| Crystal | Space group | Case | measured | Theory | Remark | Result |
|---|---|---|---|---|---|---|
| In2GaN3 | P-3m1 | +3% biaxial strain in the (0001) plane | - | GFN1-xTB (tight binding) | - | mean atomic volume 13.5 A^3/atom |
| cubic intermetallic YAu | Pm3̄m, no. 221 | on the lattice of ScAu | - | r2SCAN meta-GGA | - | mean density of states in a window of roughly ±0.2 eV centred on EF 0.543 states/eV per atom; mean Fermi velocity ⟨vF⟩ 6.917 10⁵ m/s |
| cubic gold sulfide (Au₂S) | Pn3̄m, no. 224 | - | volume = 21.09 Å³/atom (diffraction) | PBEsol+D3 | - | mean atomic volume 23.5 A^3/atom |
| tetragonal NbTi₂CN₂ | I4/mmm, no. 139 | - | - | DFT-LDA | - | mean density of states in a window of roughly ±0.2 eV centred on EF 0.339 states/eV per atom |
| Pb2SeS | P4/mmm | - | - | PET-OMAD-S (machine-learned potential) | - | ΔH_mix relative to PbSe (Fm3̄m) and PbS (Fm3̄m) 11.07 meV per atom |
| half-Heusler RuNbSb | - | - | - | DFT (PBEsol) | without LO-TO splitting | highest-frequency Γ mode without LO–TO splitting 233 cm-1 |
| tetragonal ordered Ga₀.₇₅Al₀.₂₅P | P4̄m2, no. 115 | - | - | DFT (PBEsol) | without LO-TO splitting | highest-frequency Γ mode without LO–TO splitting 452 cm-1 |
| rhombohedral ordered Ga₀.₅Al₀.₅N | R3̄m, no. 166 | -0.8% uniaxial strain along [0001] | - | DFT (PBE) | - | mean atomic volume 9.0 A^3/atom |
| trigonal potassium palladium carbide (K₂PdC₂) | P3̄m1, no. 164 | - | - | PET-OMAD-S (machine-learned potential) | - | orientation-averaged phonon thermal conductivity at room temperature 5.500 W/m-K; in-plane (⊥ c) lattice thermal conductivity at room temperature 1.746 W/m-K; c-axis lattice thermal conductivity at room temperature 13.01 W/m-K; Tr(κL)/3 at room temperature with zero isotopic mass variance 5.724 W/m-K |
| cubic ordered LiI₀.₂₅Br₀.₇₅ | Pm3̄m, no. 221 | - | - | DFT-LDA | - | B0 31 GPa |
| Y4SbP3 | Pm-3m | - | - | HSE06 hybrid DFT | - | calculated bandgap energy 0.00 eV |
| zinc-blende AlAs | F-43m | -1.6% uniaxial strain along [001] | - | revPBE | - | strain energy per atom 1.377 meV per atom; axial stress under uniaxial loading (tensile positive) -1.133 GPa |